Simulation summary

## W5CoRu5Pt [Imm2, No. 44], using the Nb5CoRu5Pt cell parameters
PBEsol results
theoretical Eg: 0.00 eV

## V2MoCoIr2Si3 [Amm2, No. 38]
r2SCAN-L results
remark: doubtful: it includes the strain energy of another functional's geometry
enthalpy of formation: -0.51 eV atom⁻¹

## C6H5ClN2O2 [Pc, No. 7]
rVV10 results
lattice parameter along the a axis: 11.08 Å
unit cell dimension b: 3.684 Å
lattice parameter c: 16.81 Å
D_calc: 1.686 g/cm³
average nearest-neighbor distance: 1.204 Å
angle between the a and c axes of the conventional cell: 97.80 °
experimental value: a = 11.272, b = 3.802, c = 17.016 Å (single crystal, 293 K, single-crystal diffraction, on the paper's own axes)

## SrCrF4 [I4/mcm, No. 140], AFM, alternating (101) planes
HSE06 results
net magnetic moment μ: 0.00 μ_B/atom

## FeSn2 [Fmmm]
PBEsol results
enthalpy of formation: -0.08 eV atom⁻¹

## Ag2ZnSnS3Te [Cm], +4.5% shear strain between [100] and [010]
MS2 results
theoretical minimum vertical band gap: 0.246 eV

## Sn4H8N2S2 [C2/c], +2% biaxial strain in the (001) plane
SOGGA results
theoretical Eg: 1.49 eV

## Na3ScCl6 [R3]
PBEsol results
V/N: 24.4 Å³/atom

## Fe3PtNi2 [P3m1], on the lattice of Ru3PtNi2
r2SCAN results
net magnetic moment μ: 1.79 μ_B/atom

## Pb3SiC [Cm]
MS-B86bl results
electronic density of states near the Fermi level (within about 0.2 eV): 0.252 states/eV per atom

## CrCdO6I [P-31c], no spin
r2SCAN results
theoretical Eg: 0.00 eV

## NaAgF3 [Pm-3m, No. 221]
PBEsol results
electronic density of states near the Fermi level (within about 0.4 eV): 0.255 states/eV per atom
isotropic shear modulus μ (Hill approximation): 12.72 GPa
polycrystalline Young's modulus (Hill): 35.97 GPa
maximum zone-centre phonon frequency ω_max of the modelled cell: 488.3 cm^-1
Poisson's ratio from the Hill-averaged bulk and shear moduli: 0.414
aggregate compressional wave velocity VP: 4.647 km/s